* strontium cobaltite (space group P4/mbm, #127): r²SCAN formation energy -1.95 eV/atom
* FeMn2Cl6 (space group Pbcn, #60): r²SCAN+U+rVV10 formation energy -1.48 eV/atom
* SnCa3S4 (space group Pmn21, #31): r²SCAN formation energy -1.94 eV/atom
* BeZr2C2 (space group P63/mmc, #194): r²SCAN formation energy -0.79 eV/atom
* CuMn (space group P4/mmm, #123): r²SCAN formation energy -0.06 eV/atom
* VScGe (space group I4/mmm, #139): r²SCAN formation energy -0.65 eV/atom
* cesium metaphosphate (space group Cmc21, #36): PBE formation energy -2.25 eV/atom; vs lab value: CsPO3 (P21/c): formation enthalpy = -1241 kJ/mol, or -2.573 eV/atom (298.15 K, National Bureau of Standards evaluation)
* trilithium heptaphosphide (space group R3m, #160): r²SCAN formation energy -0.37 eV/atom